{"compound": "ordered Sb2S1.5Se1.5", "space_group": "P2_1/m", "method": "r2SCAN+D3(BJ)", "m_e* [m_e]": 0.34}
{"compound": "Cs2LiGaCl6", "space_group": "R-3m", "method": "PBE+D3(BJ)", "m_e* [m_e]": 0.81}
{"compound": "InGa2Se2S", "space_group": "Cm", "method": "PBE", "m_e* [m_e]": 0.12}
{"compound": "MoSeTe", "space_group": "R3m", "system": "free-standing 2D crystal, 2 monolayers", "method": "LDA", "m_e* [m_e]": 0.60}
{"compound": "HgMg5S4Se2", "space_group": "Cm", "method": "r2SCAN", "m_e* [m_e]": 0.26}
{"compound": "ordered Sn0.25Si0.75O2", "space_group": "P2", "method": "r2SCAN", "m_e* [m_e]": 0.38}
{"compound": "ordered MoSe1.25S0.75", "space_group": "Cm", "method": "r2SCAN+D3(BJ)", "remark": "doubtful", "m_e* [m_e]": 0.66}
{"compound": "Hf3Zr2S9Se", "space_group": "Cm", "method": "rVV10", "remark": "doubtful", "m_e* [m_e]": 0.68}
{"compound": "HfSSe", "space_group": "Cm", "system": "free-standing 2D crystal, thickness 1 layer", "method": "PBE", "remark": "doubtful", "m_e* [m_e]": 0.36}
{"compound": "ZrSnSSe3", "space_group": "Cm", "system": "sheet, 2 layers", "method": "LDA", "m_e* [m_e]": 0.59}
{"compound": "alpha-CsPbI3", "space_group": "Pm-3m", "method": "PBE", "m_e* [m_e]": 0.18}
{"compound": "ordered BiTa0.5Nb0.5O4", "space_group": "Pm", "method": "LDA", "remark": "doubtful", "m_e* [m_e]": 1.06}
{"compound": "CdTeMoO6", "space_group": "P-42_1m", "method": "rev-vdW-DF2", "m_e* [m_e]": 1.56}
{"compound": "TiSi3C4", "space_group": "P3m1", "method": "PBE", "m_e* [m_e]": 0.99}
{"compound": "ordered Cs2.5K0.5TeH", "space_group": "I4/mmm", "method": "PBEsol", "m_e* [m_e]": 0.41}
{"compound": "tetragonal SrHfO3", "method": "LDA", "m_e* [m_e]": 0.61}
{"compound": "Li4GeS4", "space_group": "Cmcm", "method": "PBE", "m_e* [m_e]": 0.69}
{"compound": "ordered Si1.5Ge0.5As2O", "space_group": "P1", "method": "PBE+D3", "m_e* [m_e]": 0.32}
{"compound": "InGaAlP3", "space_group": "P3m1", "method": "PBEsol", "m_e* [m_e]": 0.13}
{"compound": "ordered Sc0.6In0.4N", "space_group": "Immm", "method": "PBE", "m_e* [m_e]": 0.30}
{"compound": "SnPtS4", "space_group": "C2/m", "method": "PBE+D3(BJ)", "m_e* [m_e]": 0.41}
{"compound": "MgCd4ZnS6", "space_group": "Pm", "method": "BLYP", "m_e* [m_e]": 0.17}
{"compound": "CuAu-type In0.5Ga0.5P", "method": "PBEsol", "m_e* [m_e]": 0.08, "expt.": "In0.5Ga0.5P (alloy, F-43m): electron mass = 0.092 m_e (film, optically detected cyclotron resonance)"}
{"compound": "ordered YSc2In0.5Ga0.5N4", "space_group": "Fmm2", "method": "PBE", "m_e* [m_e]": 0.28}